DFT results

When AuMn in P4/mmm is calculated with DFT (r2SCAN), the ε″ (interband, 3 eV) is 15 and the ε″ (interband, 5 eV) is 6.2.
We ran DFT (r2SCAN) on MoNi2Rh in Pnma and found that its Vzz at the Mo nucleus is 2.79 ×10²¹ V/m², its molybdenum electric field gradient (EFG) asymmetry parameter is 0.05, its absolute value of the nuclear quadrupole coupling constant of molybdenum is 1.48 MHz, its highest ν_NQR(Mo) is 0.445 MHz, its Vzz at the Rh nucleus is 1.90 ×10²¹ V/m² and its rhodium electric field gradient (EFG) asymmetry parameter is 0.96.
We ran r2SCAN+rVV10 on Cs2ReI2Br4 in I4/mmm and found that its computed band-gap energy is 1.83 eV.
We ran hybrid DFT (HSE06) on Au2SCl2 in P-1 and found that its computed direct band gap is 1.21 eV, its computed electronic band gap Eg with SOC included is 0.52 eV and its computed direct gap Eg,dir with spin-orbit coupling included is 1.22 eV.
We ran DFT (r2SCAN) on Ti2V2Zn in I4/mmm and found that its DOS at the Fermi level is 1.05 per eV per atom.
We ran r2SCAN+rVV10 on I6KLaLi2 in R3 and found that its average Bader volume of K is 22.4 Å3, its average Bader volume of Li is 4.4 Å3, its average Bader volume of La is 23.7 Å3 and its average Bader volume of I is 53.5 Å3.
When ameghinite (B3H4NaO7) is calculated with DFT (r2SCAN), the cell volume per atom is 9.1 Å^3/atom. In experiments on it, the volume is 9.30 Å³/atom (diffraction).
We ran DFT (r2SCAN) on Mo8W in I4/mmm and found that its ΔHf is 0.00 eV per atom.
When Nb2VCo9 in P4/mmm is calculated with DFT (r2SCAN), the ε″ (interband, 3 eV) is 30 and the ε″ (interband, 5 eV) is 7.6.
When AlBa3Si2 in P2_1/c is calculated with DFT (r2SCAN), the ΔHf is -0.38 eV per atom.
When SrMgNiGa in R3m is calculated with DFT (r2SCAN), the ΔHf is -0.24 eV per atom.
We ran r2SCAN+rVV10 on Pt2Se3 in R-3m (remark: metallic, and in good metals electrons carry most of the heat) and found that its B/G is 1.72, its longitudinal speed of sound is 3.20 km/s, its transverse speed of sound is 1.83 km/s, its average sound velocity is 2.03 km/s, its θ_Debye is 222 K and its κ_min is 0.51 W/(m·K).
When HfIn2O5 in Pnma is calculated with r2SCAN shifted to the HSE06 gap, the real part of the refractive index for E ∥ a at 589 nm is 2.08, the index of refraction along b at a wavelength of 589 nm is 2.14 and the real part of the refractive index for E ∥ c at 589 nm is 2.09.
We ran r2SCAN+U on CuO15V6 in P1 and found that its me*[100] is 1.8 m₀.
We ran r2SCAN+rVV10 on C20H22O4 in C2 and found that its elastic constant C44 is 4.8 GPa, its elastic constant C55 is 8.0 GPa, its elastic constant C66 is 3.7 GPa, its elastic constant C15 is 1.8 GPa, its elastic constant C25 is -2.2 GPa and its elastic constant C35 is 5.1 GPa.
When CaN2Zr in R-3m is calculated with r2SCAN + spin-orbit coupling, the energy separation of the spin-split valence bands is 0.00 meV, the valence-band spin-splitting coefficient α is 0.00 eV Å, the conduction band spin-splitting energy is 0.00 meV and the conduction-band spin-splitting coefficient α is 0.00 eV Å.
We ran r2SCAN + spin-orbit coupling on CaO4W in Cmc2_1 and found that its energy separation of the spin-split valence bands is 0.00 meV, its conduction band spin-splitting energy is 110 meV and its conduction-band spin-splitting coefficient α is 0.56 eV Å.
We ran DFT (r2SCAN) on HoNiSn in Pnma and found that its perceptual lightness L* is 72, its color coordinate a* is 4, its b* (CIELAB color) is 1 and its C* is 4.
When Au2Sc3Zn in P4/mmm is calculated with DFT (r2SCAN), the free-carrier plasma energy without interband screening is 4.77 eV, the lowest principal unscreened plasma frequency is 4.51 eV, the lowest-energy plasmon is 12.36 eV, the localised surface plasmon Q factor (−ε1/ε2) for 633 nm light is 0.25, the solar absorptance at zero transmittance is 44 % and the visible light transmittance of a 10 nm film is 47 %.
We ran DFT (r2SCAN) on F7HfLa in P2_1 and found that its ΔHf is -4.24 eV per atom.
When Co6Sc12Te in Im-3 is calculated with DFT (r2SCAN), the elastic constant C11 is 115 GPa, the elastic constant C12 is 58.8 GPa and the elastic constant C44 is 39.8 GPa.
When CoCuSb in P4/nmm is calculated with DFT (r2SCAN), the R at λ = 450 nm is 51 %, the R at λ = 550 nm is 45 %, the R at λ = 633 nm is 46 % and the R at λ = 650 nm is 46 %.
When As2Co2K in I4/mmm is calculated with DFT (r2SCAN), the average Bader volume of K is 19.8 Å3, the average Bader volume of Co is 12.7 Å3 and the average Bader volume of As is 25.2 Å3.
We ran DFT (r2SCAN) on Ga(SO4)F in P-1 and found that its elastic constant C44 is 51.2 GPa, its elastic constant C55 is 60.6 GPa, its elastic constant C66 is 21.1 GPa, its elastic constant C14 is -3.4 GPa, its elastic constant C15 is -13.7 GPa and its elastic constant C16 is -27.5 GPa.